Formula & Symmetry & Case & Method & Remark & Result & expt. \\
\hline
Ca2AsCl & P3m1 & +3% biaxial strain in the (0001) plane & DFT (PBEsol) & - & lattice parameter a 4.442 Å; unit-cell edge length c 7.077 Å; mass per unit volume 2.616 g/cm3; average nearest-neighbor distance 2.827 Å; minimum first-shell distance around As 2.864 Å; maximum distance from As to its first-shell neighbors 2.987 Å & - \\
orthorhombic SiTeO$_4$ & Cmmm & - & HSE06@PBE & - & theoretical E$_g$ 1.02 eV & - \\
AgInFe2Te4 & I-42m & -0.75% biaxial strain in the (001) plane & MACE-MPA-0 (machine-learned potential) & doubtful: the cell may not be fully relaxed & E(ε) − E(0) 0.477 meV/atom & - \\
monoclinic Li$_4$NiPdAs$_4$ & C2/m & under biaxial strain of +0.5% in the (001) plane & DFT (PBEsol) & - & N(E) within ~0.2 eV of E$_F$ 0.197 states/eV per atom; E(ε) − E(0) 0.247 meV/atom; average in-plane stress (tensile positive) 0.582 GPa & - \\
Li2PbTa2O7 & I4/mmm & - & SevenNet-0 (machine-learned potential) & - & mean atomic volume 12.3 Å³/atom & - \\
orthorhombic Pb$_3$Sb & Pmmm & - & DFT-LDA & - & N(E) within ~0.2 eV of E$_F$ 0.535 states/eV per atom & - \\
trigonal hafnium silicate (HfSiO$_4$) & P$\bar{3}$m1 & - & optB88-vdW & - & theoretical E$_g$ 3.67 eV & HfSiO4 (amorphous): band gap = 6.0 eV \\
trigonal ordered Mg$_{0.25}$Cd$_{0.5}$Zn$_{0.25}$O & P3m1 & - & PBE0 & - & theoretical E$_g$ 2.23 eV & - \\
trigonal ordered Sn$_{0.25}$Si$_{0.25}$Ge$_{0.5}$ & P3m1 & - & r2SCAN meta-GGA & - & lowest q = 0 optical phonon frequency ν$_{opt}$ (minus sign if imaginary) 44.86 1/cm & - \\
B1 lithium bromide & - & - & MACE-MPA-0 (machine-learned potential) & - & v$_L$ (polycrystal) 3.725 km/s; polycrystalline transverse sound velocity 2.164 km/s; θ$_D$^el 258.6 K & longitudinal speed of sound = 3.62 km/s (298 K), transverse speed of sound = 2.07 km/s (at 298 K), Debye temperature = 340 K \\
tetragonal MoSi$_3$O$_8$ & P$\bar{4}$m2 & pressurized to 12 GPa & DFT (PBE) & - & total magnetic moment per atom 0.03 Bohr magnetons per atom & - \\
rhombohedral Cr$_2$BiCo$_3$O$_8$ & R$\bar{3}$m & - & PBE+U & - & lattice parameter a 6.105 Å; unit-cell edge length c 15.54 Å & - \\